1. CuNO3 (space group R-3c, no. 167): HSEsol volume 10.1 Å³/atom
2. Rb2LiIrBr6 (space group P-3m1), +2.4% biaxial strain in the (11-20) plane: rev-vdW-DF2 volume 30.9 Å³/atom
3. Mg10GdY (space group C2/m, no. 12): DFT-r2SCAN volume 24.6 Å³/atom
4. ScNb2Mn3 (space group P4/mmm, no. 123), at 8 GPa: DFT-PBEsol volume 13.7 Å³/atom
5. MgNbCu4 (space group F-43m): vdW-DF-cx volume 13.6 Å³/atom
6. Co2Al2SiGe (space group Imma, no. 74): SevenNet-l3i5 (machine-learned potential) volume 13.9 Å³/atom
7. Ta2TiMo9 (space group Immm, no. 71): EAM (force field) volume 16.1 Å³/atom
8. Au4Sn (space group I-42m, no. 121): PET-OMat-S (machine-learned potential) volume 22.6 Å³/atom
9. LuPO4 (space group P4/nbm, no. 125): mBEEF volume 10.4 Å³/atom; vs measured: LuPO4 (I41/amd): volume = 11.44 Å³/atom (298 K, diffraction)
10. KMg2GaO4 (space group I-42m): DFT-HSE06 volume 13.2 Å³/atom
11. GaAl2B2N5 (space group Imm2, no. 44): DFT-r2SCAN volume 8.6 Å³/atom
12. CaIn2O4 (space group Cmcm): BLYP volume 13.8 Å³/atom
13. TiAl4 (space group R-3m, no. 166): AM05 volume 16.3 Å³/atom
14. CsYHgBr6 (space group P312), at 1 GPa: DFT-PBEsol volume 36.2 Å³/atom
15. BaLa2Se3 (space group P-3m1): DFT-HSE06 volume 30.4 Å³/atom
16. Mg3Rh4Al (space group P4/mmm, no. 123): mBEEF volume 14.1 Å³/atom
17. Rb2NaHgF6 (space group Fm-3m, no. 225): DFT-PBEsol volume 17.0 Å³/atom
18. Cs3KGaI5 (space group P1, no. 1): DFT-r2SCAN volume 52.4 Å³/atom
19. Mg4TaNbN6 (space group Cm, no. 8), +1.6% biaxial strain in the (100) plane: DFT-PBEsol volume 13.3 Å³/atom
20. GaAl3N3P (space group Amm2, no. 38), -1% uniaxial strain along [010]: DFT-PBEsol volume 12.7 Å³/atom
21. SrP (space group C2/m, no. 12): r²SCAN+SOC volume 31.4 Å³/atom; vs measured: SrP (P-62m): volume = 28.14 Å³/atom (diffraction)
22. ordered HgS0.25Te0.75 (space group Pmm2, no. 25): DFT-PBEsol volume 32.0 Å³/atom
23. RbScTe2 (space group P63/mmc, no. 194), +0.8% biaxial strain in the (0001) plane: DFT-PBEsol volume 33.1 Å³/atom
24. Zr3Se5Te (space group P3m1, no. 156): rVV10 volume 26.9 Å³/atom
25. WSe3 (space group Pm-3m, no. 221), +2.4% biaxial strain in the (001) plane: DFT-r2SCAN volume 30.8 Å³/atom
26. Ti2TaNbN4 (space group I4/mmm): DFT-r2SCAN volume 10.1 Å³/atom
27. Au6TaNbS8 (space group P-4m2): r²SCAN-L volume 26.7 Å³/atom
28. Cd5SSeTe3 (space group R3m, no. 160), -1.6% uniaxial strain along [0001]: DFT-r2SCAN volume 31.7 Å³/atom
29. Ca2AlSn3Ge4 (space group Cm, no. 8): DFT-PBEsol volume 24.4 Å³/atom
30. Mg2Cd2HgTe5 (space group R3m, no. 160), -1.2% biaxial strain in the (0001) plane: DFT-PBEsol volume 33.4 Å³/atom
31. Ti2PtRe (space group P4/mmm, no. 123): optB86b-vdW volume 15.1 Å³/atom
32. cubic TiAl3: EAM (force field) volume 16.6 Å³/atom